First-principles data

crystal, space group, theory, result, measured
cubic LiNiBe₂, Fm3̄m, DFT (r2SCAN), density 3.76 g/cm³; cohesive energy 3.54 eV/atom; states at Fermi level 0.356 per eV per atom, -
Zn2AlPS2, R3m, "PBE, static, by perturbation theory", powder's static d 11.50 pm/V; largest static d for like polarisations 22.51 pm/V, -
trigonal SrNb₂O₆, P3̄, DFT (r2SCAN), volume 14 Å³ per atom, SrNb2O6 (P21/c): volume 13.18 Å³/atom (diffraction)
I-Cu₂WSe₄, -, DFT (r2SCAN), density-of-states mass of the electrons 3.43 mₑ; electron mass in the lightest direction 1.58 mₑ; electron mass in the heaviest direction 2.08 mₑ; electrons' distance to the next band at their edge 0.01 eV; density-of-states mass of the holes in r2SCAN 2.97 mₑ; hole mass in the lightest direction 0.80 mₑ, -
tetragonal Bi₂ZnO₆, P4₂/mnm, hybrid DFT (HSE06), calculated band gap 0.5 eV, optical gap 1.7 eV (diffuse reflectance)
tetragonal Ba₂HfNbO₆, P4/mmm, r2SCAN+rVV10, calculated band gap 0.0 eV, -
CrP2, Pnnm, r2SCAN+rVV10, volume 15 Å³ per atom, -
orthorhombic TlPb₂BiTe₄, Cmmm, r2SCAN+rVV10, volume 34 Å³ per atom, -